Computed values

At the GW (G₀W₀@PBE) level, InAlPSb (space group Pmm2) (-0.75% biaxial strain in the (010) plane) shows a computed band gap Eg of 0.68 eV. Experiment gives ZrTiO4 (alloy, Pbcn) a band gap of 3.65 eV (diffuse reflectance at room temperature). At the GGA-PBE level, zirconium titanate (space group I4_1/a) shows a computed band gap Eg of 3.21 eV. At the HSE06@PBE level, Y2GeSiO7 (space group Cm) (-0.75% biaxial strain in the (010) plane) shows a computed band gap Eg of 6.19 eV. According to revPBE, Mg2TlAlCl8 (space group Cmmm) (at 2 GPa) has a computed band gap Eg of 1.93 eV.